We ran HSE06+D3(BJ) on a two-dimensional structure of SnHgSe2 (two layers, parallel, Se over a hollow) (remark: doubtful) and found that its electron affinity (EA) is 4.11 eV.

We ran HSE06 on NaCuBrI (space group P3m1) (remark: doubtful) and found that its orientationally averaged effective hole mass (harmonic average) is 0.676 m0.

When Zn2Cd2SSeTe2 (space group P-4) (2 + 2 superlattice) is calculated with PBEsol, the formation energy from the elements is -0.50 eV per atom.

We ran TM on Sc6HfZr (space group Pm) (1 + 1 superlattice) (remark: doubtful: the average over energy may be far from the value at the Fermi level itself, and can even change the other way) and found that its average DOS within approximately ±0.4 eV of the Fermi level is 1.500 states/eV per atom.

When BaSrOTe (space group Pma2) (2 + 2 superlattice) is calculated with r2SCAN, the formation energy from the elements is -2.50 eV per atom.

We ran HSE12 on TiNiPt2Al2 (space group Amm2) and found that its calculated bandgap is 0.00 eV.

We ran MACE-MPA-0 (machine-learned potential) on Cr4CoNiB4 (space group Pmmm) (1 + 1 superlattice) and found that its formation energy from the elements is -0.37 eV per atom.

We ran SCAN on LaPdGa2Si (space group Imm2) (remark: doubtful: it includes the strain energy of another functional's geometry) and found that its formation energy from the elements is -0.80 eV per atom.

When CsAuS2 (space group P4/mbm) is calculated with r2SCAN, the formation energy from the elements is -0.72 eV per atom.

When Mo3MnIn2C2 (space group P3m1) is calculated with HLE17, the net magnetization is 0.27 μB per atom.

We ran HSE06 on PdCuTe2Se2 (space group P2) (2 + 2 superlattice) and found that its formation energy from the elements is -0.16 eV per atom.

We ran PBEsol on BaPd2Ga (space group R-3m) and found that its mean atomic volume is 23.0 Å³ per atom.

We ran r2SCAN on V2RuPt (space group Pmmm) (4 + 4 superlattice) and found that its average DOS within approximately ±0.4 eV of the Fermi level is 1.062 states/eV per atom.

We ran rev-vdW-DF2 on a two-dimensional structure of HfBiTe (two layers, parallel, Te over Te) (remark: doubtful) and found that its work function is 4.77 eV.

When Co2NiCuAl4 (space group Pmm2) is calculated with HSE06, the formation energy from the elements is -0.45 eV per atom.

When TaNbFe2Ni4 (space group P4/mmm) (1 + 1 superlattice) is calculated with PET-OMat-S (machine-learned potential), the formation energy from the elements is -0.21 eV per atom.

When AlInSe2 (space group Pmmn) (2 + 2 superlattice) is calculated with MS-B86bl (remark: doubtful: the gap is so narrow that the bands may be inverted), the electron effective mass m* is 0.13 m0.

When Hf3Zr3Ru4Ir2 (space group P4/mmm) (1 + 1 superlattice) is calculated with HSE06, the formation energy from the elements is -0.94 eV per atom.

We ran BEEF-vdW on Al3BiTe2 (space group I4/mmm) and found that its calculated bandgap is 0.00 eV.

When Ga (space group Cmcm) is calculated with SOGGA, the mean atomic volume is 17.6 Å³ per atom. Experimentally, it has a volume of 18.68 Å³/atom (257 K, diffraction).

We ran v2-sregTM on Hf3Zr3MnInBi (space group P-6) (1 + 1 superlattice) and found that its average DOS within approximately ±0.4 eV of the Fermi level is 0.972 states/eV per atom.

We ran rVV10 on 2H-NbS2 (space group P63/mmc) and found that its mean atomic volume is 19.7 Å³ per atom.

We ran OFR2 on W2CoIr (space group Pmma) (2 + 2 superlattice) (remark: doubtful: it includes the strain energy of another functional's geometry) and found that its formation energy from the elements is -0.08 eV per atom.

We ran mBEEF on Fe3N (space group P6322) and found that its net magnetization is 1.71 μB per atom. Measurements on it find a saturation moment per atom of 1.5 μB (spontaneous magnetisation).